Simulation summary

Within r²SCAN, the (110) face of In2MgSr3 (P4/mmm, tetragonal) (5.7 Å thick layer) is found to have a work function of 2.6 eV. A neutral indium-on-iodine antisite (site 1 of 3) in In4TlI5 (R-3m, rhombohedral) (periodic cell with 30 atoms) was studied in PBEsol, where its theoretical widest gap near the Fermi level equals 0.580 eV and its theoretical gap between filled and empty levels equals 0.000 eV. As substituting for Sn in Cu2Sn (P4/nmm) (1 in 8) was studied in HSE06, where its density of states within about 0.4 eV of the Fermi level equals 0.258 states/eV per atom. Within PBEsol, the (110) face of lithium oxide (Fm-3m, cubic) (8.1 Å thick layer) is found to have a theoretical band gap of 3.5 eV. In experiments on bulk Li2O (Fm-3m), the band gap is 8.0 eV. YLaP2 (P4/mmm, tetragonal) was studied in HSE06, where its density of states within about 0.4 eV of the Fermi level equals 0.055 states/eV per atom. Within r2SCAN+rVV10, the (100) face of CrCuSr2O3S (P4/nmm, tetragonal) (5.8 Å thick layer) (remark: doubtful: it includes the strain energy of another functional's geometry) is found to have a surface energy of 1.2 J/m2. Within PET-OMat-S (machine-learned potential), the (110) face of Al4ZnIr5 (P4/mmm, tetragonal) (8.4 Å thick layer) is found to have a surface energy of 2.0 J/m2. Barium on the potassium site in perovskite potassium iron(II) fluoride (1 out of 8) was studied in r²SCAN (remark: doubtful: the cells may be in different spin or electronic states, so their differences needn't come from the stated change), where its density of states within about 0.4 eV of the Fermi level equals 0.386 states/eV per atom. Within r²SCAN, the (010) surface of Ca5Ag (C2/m) (7.7 Å film) is found to have a density of states within about 0.2 eV of the Fermi level of 0.994 states/eV per atom. Within r2SCAN+SOC, the (100) face of Ti2ZrHfAs2 (I4mm, tetragonal) (7.5 Å thick layer) (remark: doubtful: it includes the strain energy of another functional's geometry) is found to have a surface energy of 2.0 J/m2. Within r²SCAN, arsenic on the selenium site (next to 3 Cd and 1 Mg) in Cd5MgS2Se4 (R3, rhombohedral) (1 out of 8) is found to have a substitution energy of 2.5 eV. Zn3Zr2 (P4/mbm, tetragonal) was studied in WC, where its density of states within about 0.4 eV of the Fermi level equals 0.519 states/eV per atom. Within HSE06, the (110) surface of TiNbRu2 (P4/mmm) (8.6 Å film) is found to have a theoretical band gap of 0.0 eV. Within HSE12, an ultrathin sheet of Zr2SeTe3 is found to have an ionization potential of 5.2 eV. Within r2SCAN+D3(BJ), gallium on the cadmium site (next to 4 S) in Cd3Mg2S4Te (I-4m2, tetragonal) (1 out of 15) (remark: doubtful: it includes the strain energy of another functional's geometry) is found to have a substitution energy of 1.3 eV. Ga4Ba3Si2 (C2/m, monoclinic) was studied in r2SCAN+D3(BJ) (remark: doubtful: it includes the strain energy of another functional's geometry), where its formation energy equals -0.6 eV/atom. Magnesium on the gallium site (site 3 of 7) in Ga7P4As2Sb (R3m, rhombohedral) (1 out of 21) was studied in r²SCAN, where its substitution energy equals 0.0 eV. A neutral antimony-on-aluminum antisite (next to 1 As and 3 P) in Al4PAsSb2 (R3m, rhombohedral) (periodic cell with 32 atoms) was studied in r²SCAN, where its mean outward shift of the defect site's first shell of neighbours equals 0.199 Å and its largest shift of a host atom equals 0.285 Å. Within BEEF-vdW, lanthanum on the barium site in Al4GaAg3Ba2 (C222, orthorhombic) (1 out of 6) (remark: doubtful: it includes the strain energy of another functional's geometry) is found to have a substitution energy of -0.6 eV. Within EAM (force field), Fe6Co2PtNi (P4mm) (remark: doubtful: it relaxed to a cell whose proportions differ from the given one's by over 8%) is found to have a bulk modulus of 187 GPa. Within PBEsol, the (10-10) face of AlZn3Sc2 (P63/mmc, hexagonal) (9.1 Å thick layer) is found to have a surface energy of 1.5 J/m2. Within SevenNet-l3i5 (machine-learned potential), Zn2Au2Pd3Ni (Fmmm, orthorhombic) is found to have an elastic Debye temperature of 252.4 K. Within HSE06+D3, an ultrathin sheet of ZrHf3S2Se6 (Pm, monoclinic) (thickness 1 layer) is found to have an ionization potential of 6.3 eV. rock-salt titanium nitride (Fm-3m, cubic) was studied in PBEsol, where its Poisson's ratio (Hill average) equals 0.229, its longitudinal speed of sound in a polycrystal equals 10.12 km/s, its transverse speed of sound in a polycrystal equals 5.996 km/s and its elastic Debye temperature equals 940.2 K. In experiments on TiN (Fm-3m), the Poisson's ratio is 0.19 (polycrystal, 298 K), the longitudinal speed of sound is 9.4 km/s (Brillouin scattering), the transverse speed of sound is 5.72 km/s (Brillouin scattering) and the Debye temperature is 636 K (B1, calorimetric, computed per mole of metal atoms only, low-temperature specific heat).